We ran M05 on tetradymite-type Sb2SeTe2 in R-3m (+3.6% shear strain between [1-100] and [0001]) and found that its calculated minimum vertical band gap is 1.087 eV. When unstrained Sb2SeTe2 (R-3m) is measured, the band gap is 0.34 eV (296 K, optical transmission).

We ran r²SCAN+D3(BJ) on C10H4N2S2 in P-1 (-0.5% biaxial strain in the (010) plane) and found that its calculated minimum vertical band gap is 2.230 eV.

When C6H4ClN3 in P-1, no. 2 is calculated with HSE06+D3(BJ), the calculated minimum vertical band gap is 3.726 eV and the hole conductivity effective mass (directional harmonic mean) is 3.829 m0.

When In4S2Se3Te in Pm, no. 6 (under 1.5 GPa) is calculated with HSE06+D3(BJ), the calculated minimum vertical band gap is 0.962 eV and the median of the optical transition energies is 4.877 eV.

When COSe in R3m, no. 160 (biaxial ε∥ = +1.5%, (10-10) plane) is calculated with LDA, the calculated minimum vertical band gap is 3.726 eV.

When Ba2BiTaO6 in R-3, no. 148 (+1.2% shear deformation between [1-100] and [0001]) is calculated with HSE12, the calculated minimum vertical band gap is 3.953 eV. In experiments on Ba2BiTaO6 (R-3), the band gap is 3.2 eV (film, 40 nm, optical absorption).

When C7BrF4N in Pna21, no. 33 (under 1 GPa) is calculated with HSE06+D3, the calculated minimum vertical band gap is 4.286 eV and the hole conductivity effective mass (directional harmonic mean) is 2.738 m0.

We ran r²SCANh on Pb2Cd2SnS5 in I4mm, no. 107 and found that its calculated minimum vertical band gap is 1.213 eV.

We ran HISS on ScAuSnS4 in Imma, no. 74 and found that its calculated minimum vertical band gap is 1.091 eV.

We ran HSE on Mg2SnCdSe4 in C2/m (-1.5% biaxial strain in the (010) plane) and found that its calculated minimum vertical band gap is 2.144 eV, its strain energy Es is 3.907 meV per atom and its average in-plane normal stress (+ tensile, − compressive) is -1.802 GPa.

We ran HSE on CdZnSSe in P63mc, no. 186 (biaxial ε∥ = +2%, (10-10) plane) and found that its calculated minimum vertical band gap is 2.040 eV, its strain energy Es is 5.320 meV per atom and its average in-plane normal stress (+ tensile, − compressive) is 1.919 GPa. In experiments on Cd0.5Zn0.5S0.5Se0.5 (wurtzite, P63mc), the band gap is 2.45 eV (film, 300 K, optical transmission).

We ran HSE06@PBE on an atomically thin sheet of InSbGeTe4 and found that its calculated minimum vertical band gap is 1.102 eV.

We ran HSE on BaSrGa2H10 in Imm2, no. 44 and found that its calculated minimum vertical band gap is 4.507 eV.

When Ag3CuSe2 in R32 is calculated with HSEsol, the calculated minimum vertical band gap is 0.752 eV.

We ran DD-PBE0 on C6H18N8O6Te2 in P-1, no. 2 and found that its calculated minimum vertical band gap is 4.372 eV.

When C18H4Cl4N4S4 in P-1, no. 2 (under 1 GPa) is calculated with optB86b-vdW, the calculated minimum vertical band gap is 1.290 eV.

We ran r²SCANh on Pb3MgSe4 in R-3m, no. 166 and found that its calculated minimum vertical band gap is 1.176 eV.

When Mg2CdZn4O7 in R3m, no. 160 is calculated with HSE, the calculated minimum vertical band gap is 2.031 eV.

When CaSnTeO6 in P312, no. 149 (ε_[1-100] = +3%, uniaxial) is calculated with HSE, the calculated minimum vertical band gap is 4.736 eV, the hole conductivity effective mass (directional harmonic mean) is 3.664 m0, the strain energy Es is 6.773 meV per atom and the applied uniaxial stress (σ > 0 for tension) is 5.610 GPa.

We ran PBEsol0 on Rb2PdH6 in Fm-3m (-1% biaxial strain in the (001) plane) and found that its calculated minimum vertical band gap is 5.152 eV, its strain energy Es is 0.285 meV per atom and its average in-plane normal stress (+ tensile, − compressive) is -0.271 GPa.

When As4Se2S3 in C2/c, no. 15 (ε_[100] = -1.2%, uniaxial) is calculated with MGGAC, the calculated minimum vertical band gap is 1.478 eV.

When LiNbIrIn in F-43m, no. 216 is calculated with LDA (VWN), the calculated minimum vertical band gap is 1.078 eV.

We ran r²SCAN+D3(BJ) on HgB2C8N8 in P-3m1, no. 164 (under 1 GPa) and found that its calculated minimum vertical band gap is 4.915 eV.

We ran B3PW91 on MgBH5 in C2/c, no. 15 and found that its calculated minimum vertical band gap is 6.680 eV.